Computed values

C22H4F8O2 (P-1) by HSE06+D3(BJ) -> calculated electronic band gap 2.76 eV
Pt<sub>2</sub>Au<sub>3</sub> (I4/mmm) by r²SCAN -> B<sub>0</sub> 195 GPa
W<sub>3</sub>VS<sub>3</sub>Se<sub>5</sub> (P3m1) by rev-vdW-DF2 -> ΔH<sub>f</sub> -0.72 eV atom⁻¹
NiGeS<sub>3</sub> (P-31m) by r2SCAN+rVV10 -> ρ 4.022 g/cm^3, nearest-neighbor distance averaged over all atoms 2.248 Å, lattice parameter a 5.877 Å, unit-cell parameter c 6.280 Å, average distance from the Ni site to its 6 nearest neighbors 2.370 Å
Na2AlScTe4 (P2/m) by PET-OMat-S (machine-learned potential) -> volume per atom 28.7 Å³ per atom
Ag<sub>3</sub>AuHg<sub>2</sub>O<sub>8</sub> (P-1), uniaxial strain ε = +2% along [100] by SevenNet-0 (machine-learned potential) -> strain energy 1.444 meV/atom, axial stress under uniaxial loading (tensile positive) 1.680 GPa
Sr<sub>2</sub>SH<sub>2</sub> (P-3m1), shear strain of +6.75% between the [1-100] and [0001] directions by sX-LDA -> calculated electronic band gap 2.18 eV
MgCuZn<sub>2</sub>Se<sub>4</sub> (I-42m), ε = +2% along [100], all other strain components zero by PET-OMat-S (machine-learned potential) -> strain energy 1.909 meV/atom, axial stress under uniaxial loading (tensile positive) 1.275 GPa
TiMo<sub>2</sub>Se<sub>2</sub>Te<sub>4</sub> (P3m1) by r2SCAN+rVV10 -> ΔH<sub>f</sub> -0.59 eV atom⁻¹
Mn3Sn2 (Pnma) by r²SCAN -> net magnetization 2.13 μB per atom
GeO<sub>2</sub> (P2<sub>1</sub>) by GGA-PBEsol -> m<sub>e</sub>* 0.48 m₀
Cs<sub>4</sub>SrCaMg<sub>2</sub>Bi<sub>4</sub> (Ama2) by GGA-PBEsol -> relative energy vs. I-42m ordering 7.295 meV/atom
SrNa2SiTe4 (I222) by r²SCAN -> orientationally averaged effective hole mass (harmonic average) 0.724 m₀
Mg2Ni2Si3 (C2/m) by mBEEF -> calculated electronic band gap 0.00 eV
CeIr3B (Pm-3m) by SevenNet-l3i5 (machine-learned potential) -> G<sub>VRH</sub> 37.62 GPa, Young's modulus (Voigt–Reuss–Hill average) 106.1 GPa, elastic stiffness constant C<sub>11</sub> 308.9 GPa, elastic stiffness constant C<sub>12</sub> 141.8 GPa, elastic stiffness constant C<sub>44</sub> 20.59 GPa, Poisson's ratio (Hill) 0.410
YAu<sub>3</sub>B<sub>2</sub> (P6/mmm) by r²SCAN -> elastic stiffness constant C<sub>33</sub> 217.0 GPa, elastic stiffness constant C<sub>44</sub> 62.08 GPa, Poisson's ratio (Hill) 0.363, polycrystalline longitudinal elastic wave velocity v<sub>l</sub> 4.193 km s⁻¹, transverse wave speed c<sub>T</sub> in a polycrystalline solid 1.944 km s⁻¹, elastic Debye temperature θ<sub>D</sub> 261.5 K
body-centered cubic Ag, uniaxial strain ε = +1.2% along [001] by LDA -> calculated electronic band gap 0.00 eV [expt.: unstrained Ag (phase not stated): band gap = 0 eV (a metal, no gap)]
ordered Zr<sub>0.25</sub>Ti<sub>0.75</sub>O<sub>2</sub> (Pm), uniaxial strain ε = +1.2% along [010] by r²SCAN (remark: doubtful) -> m<sub>e</sub>* 3.96 m₀
Sc<sub>2</sub>NiSi<sub>4</sub> (Ibam) by SevenNet-l3i5 (machine-learned potential) -> lowest zone-center optical phonon frequency (negative if imaginary) -186.7 cm⁻¹
RuPdSi (P4/nmm) by GGA-PBEsol -> volume per atom 14.3 Å³ per atom
Mn<sub>2</sub>AlB<sub>2</sub> MAB phase (Cmmm), uniaxial strain ε = -1% along [001] by GGA-PBEsol -> lattice parameter a 2.874 Å, b-axis lattice constant 11.02 Å, unit-cell parameter c 2.770 Å, ρ 6.000 g/cm^3, nearest-neighbor distance averaged over all atoms 1.991 Å, smallest first-neighbour distance of manganese 2.105 Å [expt.: Mn2AlB2 (Cmmm): a = 2.921, b = 11.071, c = 2.897 Å (single crystal, 296 K, single-crystal X-ray diffraction, on the paper's own axes)]
C<sub>6</sub>H<sub>2</sub>B<sub>2</sub>Cl<sub>2</sub>S<sub>4</sub> (P-1) by RS-DDH -> calculated lowest direct bandgap 5.224 eV
NaMnAsO<sub>4</sub> (I-4), parallel spins by GGA-PBEsol -> lattice parameter a 5.004 Å, unit-cell parameter c 8.739 Å, ρ 3.290 g/cm^3, nearest-neighbor distance averaged over all atoms 1.849 Å
VCoSi (F-43m) by WC -> orientationally averaged effective hole mass (harmonic average) 0.675 m₀
Ge<sub>4</sub>SiC (P3m1), at 5 gigapascals by r²SCAN -> change in cell volume -4.955 %
Na<sub>3</sub>Sc<sub>3</sub>Ga<sub>2</sub>N<sub>6</sub> (P-6) by SevenNet-l3i5 (machine-learned potential) -> ΔH<sub>f</sub> -0.58 eV atom⁻¹
ordered Hf<sub>0.75</sub>Ti<sub>0.25</sub>Fe<sub>2</sub> (R3m), (10-10) biaxial strain, ε = -1.5% by GGA-PBEsol (remark: doubtful) -> net magnetization 0.95 μB per atom
PbAuF<sub>5</sub> (P-1) by HSE -> ΔH<sub>f</sub> -1.66 eV atom⁻¹
PbHg<sub>2</sub>ZnTe<sub>4</sub> (I-4) by vdW-DF-C09 -> ΔH<sub>f</sub> -0.10 eV atom⁻¹
Sc<sub>2</sub>GaAl<sub>2</sub>N<sub>5</sub> (I-4m2) by PET-OMat-S+D3(BJ) (machine-learned potential) -> elastic stiffness constant C<sub>44</sub> 79.99 GPa, Poisson's ratio (Hill) 0.314, polycrystalline longitudinal elastic wave velocity v<sub>l</sub> 8.252 km s⁻¹, transverse wave speed c<sub>T</sub> in a polycrystalline solid 4.298 km s⁻¹, elastic Debye temperature θ<sub>D</sub> 623.5 K
Pb<sub>3</sub>Zn<sub>3</sub>S<sub>4</sub>Te<sub>2</sub> (P3m1) by PET-OMat-S (machine-learned potential) -> ΔH<sub>f</sub> -0.44 eV atom⁻¹
RuIr3 (Pm-3m), on the lattice of FeIr3 by HSE -> calculated electronic band gap 0.00 eV